DFT results

Compound & Space group & Case & Theory & Result & experiment \\
\hline
Co7 Cu1 Ni2 & P3m1, #156 & uniaxial strain ε = -3.6% along [0001] & r²SCAN & cell length a 2.494 Å; unit-cell parameter c 19.56 Å; mass density 9.350 g/cc; average nearest-neighbour interatomic distance 2.408 Å; minimum distance from Ni to its nearest neighbors 2.422 Å; distance from Ni to its farthest first-shell neighbor 2.494 Å & - \\
orthorhombic SrCuO2 & - & - & r²SCAN & cell length a 3.599 Å; unit cell dimension b 16.20 Å; unit-cell parameter c 3.930 Å; mass density 5.309 g/cc; average nearest-neighbour interatomic distance 2.043 Å; minimum distance from Sr to its nearest neighbors 2.488 Å & a = 3.57, b = 16.32, c = 3.91 Å (300 K, on the paper's own axes), density = 5.32 g/cm³ (single crystal, X-ray density) \\
Hg2 S2 Sn1 Te1 & I4/mmm, #139 & at p = 1.5 GPa & r²SCAN & cell length a 4.232 Å; unit-cell parameter c 16.37 Å; mass density 8.060 g/cc; average nearest-neighbour interatomic distance 2.646 Å; minimum distance from Sn to its nearest neighbors 2.735 Å; distance from Sn to its farthest first-shell neighbor 2.992 Å & - \\
Cu4CdHgSn2Te8 & Amm2 & at 2 GPa & r²SCAN & cell length a 8.747 Å; unit cell dimension b 8.729 Å; unit-cell parameter c 12.22 Å; mass density 6.496 g/cc; average nearest-neighbour interatomic distance 2.610 Å; minimum distance from Cu to its nearest neighbors 2.546 Å & - \\
Mg4Pd3Au & R-3m & - & r²SCAN & cell length a 4.501 Å; unit-cell parameter c 22.07 Å; mass density 7.890 g/cc; average nearest-neighbour interatomic distance 2.726 Å & - \\
Cd3 S2 Te1 & Cm, #8 & under biaxial strain of +1.5% in the (001) plane & HSE06 & cell length a 7.593 Å; unit cell dimension b 13.16 Å; unit-cell parameter c 7.421 Å; mass density 5.038 g/cc; average nearest-neighbour interatomic distance 2.608 Å; minimum distance from S to its nearest neighbors 2.542 Å & - \\
orthorhombic antiperovskite Sr3SiO & - & under biaxial strain of -1.2% in the (001) plane & r²SCAN & cell length a 7.067 Å; unit cell dimension b 9.987 Å; unit-cell parameter c 7.186 Å; mass density 4.020 g/cc; average nearest-neighbour interatomic distance 2.668 Å; minimum distance from Si to its nearest neighbors 3.178 Å & Sr3SiO (Pnma): a = 7.12, b = 10.07, c = 7.12 Å (powder X-ray diffraction, on the paper's own axes) \\
Ce1 Co1 Si1 & P4/nmm, #129 & - & PBEsol & cell length a 3.951 Å; unit-cell parameter c 6.685 Å; mass density 7.229 g/cc; average nearest-neighbour interatomic distance 2.519 Å & a = 4.036, c = 6.935 Å (PbFCl type, single crystal) \\
Ge3Sc2Se3Te3 & R3m & +1.2% biaxial strain in the (0001) plane & r2SCAN+rVV10 & cell length a 3.982 Å; unit-cell parameter c 64.89 Å; mass density 5.185 g/cc; average nearest-neighbour interatomic distance 2.725 Å; minimum distance from Te to its nearest neighbors 2.737 Å; distance from Te to its farthest first-shell neighbor 2.758 Å & - \\
K2BaIrO5 & Immm & at 2 GPa & r²SCAN & cell length a 3.828 Å; unit cell dimension b 5.861 Å; unit-cell parameter c 12.44 Å; mass density 5.806 g/cc; average nearest-neighbour interatomic distance 2.186 Å; minimum distance from Ir to its nearest neighbors 1.914 Å & - \\
ordered GaP0.5As0.25Sb0.25 & P3m1, #156 & - & r²SCAN & cell length a 3.998 Å; unit-cell parameter c 13.23 Å; mass density 4.874 g/cc; average nearest-neighbour interatomic distance 2.414 Å; minimum distance from P to its nearest neighbors 2.357 Å; distance from P to its farthest first-shell neighbor 2.423 Å & - \\
HfPd2Co & P4/mmm & - & PBEsol & cell length a 3.833 Å; unit-cell parameter c 3.923 Å; mass density 12.97 g/cc; average nearest-neighbour interatomic distance 2.711 Å & - \\